Calculated properties

Co2FeSi (Fm-3m) by WC -> total magnetic moment per atom 1.31 μB per atom [experiment: saturation moment per atom 1.5 μB (Heusler L2_1, low temperature magnetometry)]
ScBi2FeO6 (R3) by WC -> total magnetic moment per atom 0.50 μB per atom
cupric chromate (CuCrO4), atomically thin sheet by RPBE (remark: doubtful) -> total magnetic moment per atom 0.08 μB per atom
chromium(III) tantalate (CrTaO4) (Pmn2_1, orthorhombic) by PBEsol -> total magnetic moment per atom 0.50 μB per atom
iron monoselenide (FeSe) (P6_3/mmc, hexagonal), +1.5% uniaxial strain along [1-100], other dimensions held by LDA -> total magnetic moment per atom 0.84 μB per atom
Ni3Pd (Fm-3m, cubic) by PBE -> total magnetic moment per atom 0.54 μB per atom [experiment: Ni0.75Pd0.25 (alloy, Fm-3m): saturation moment per atom 0.59 μB]
Ba2MnMoO6 (Fm-3m), at 4.5 GPa by PBE -> total magnetic moment per atom 0.38 μB per atom
cobalt metal (Co) (Fm-3m, cubic), at 5 GPa by PBEsol -> total magnetic moment per atom 1.61 μB per atom [experiment: Co (fcc, Fm-3m) at ambient pressure: saturation moment per atom 1.7 μB (approximate value)]
CuAu-I-type PtMn, +4.5% shear strain between [100] and [001] by PBE -> total magnetic moment per atom 0.00 μB per atom
Mn2Rh2SbIn3 (Pm, monoclinic) by PBE -> total magnetic moment per atom 0.00 μB per atom
LiCrS2 (C2/m, monoclinic) by HSE06 -> total magnetic moment per atom 0.00 μB per atom
MnBi2S4, atomically thin sheet by PBE -> total magnetic moment per atom 0.71 μB per atom